At the DFT-LDA level, SnGeO4 (P321) (at 2 GPa) shows a theoretical energy gap of 2.16 eV. According to DFT (PBE), epsilon-Cu3Sn (Pmmn, No. 59) (+2.4% (001) biaxial strain) has a mean atomic volume of 14.9 Å^3/atom. Measurements on unstrained Cu3Sn (Pmmn) find a volume of 14.05 Å³/atom (diffraction). According to MACE-MPA-0 (machine-learned potential), tetragonal RbMn2AsSe (I-4m2, No. 119) (remark: not the ground state) has a lowest zone-center optical phonon frequency (negative if imaginary) of 16.67 cm^-1. According to r2SCAN meta-GGA, Zn3MoN4 (P21) has a conduction-band effective mass of 1.11 m₀. According to DFT (PBEsol), monoclinic SnSiO4 (P2, No. 3) (+0.8% (010) biaxial strain) has a cell length a of 5.785 Å, a unit-cell edge length b of 5.231 Å, a length of lattice vector c of 8.468 Å, a crystallographic density Dx of 4.139 g cm⁻³, an average nearest-neighbor distance of 1.720 Å and a min. Si–1NN distance of 1.625 Å. At the DFT (PBEsol) level, half-Heusler MgAuSn shows a density of states N(E) averaged over approximately EF ± 0.2 eV of 0.338 states/eV per atom and a ⟨vF⟩ of 10.12 10⁵ m/s. At the DFT (PBE) level, orthorhombic SnAl2 (Immm, No. 71) ((010) biaxial strain, ε∥ = +1.6%, ε⊥ = 0) (remark: doubtful) shows an energy relative to the unstrained structure of 4.321 meV atom⁻¹. According to DFT (PBEsol), wurtzite InN (P63mc) (+3.6% shear strain between [0001] and [1-100]) has an energy relative to the unstrained structure of 2.960 meV atom⁻¹ and a τ of 1.713 GPa.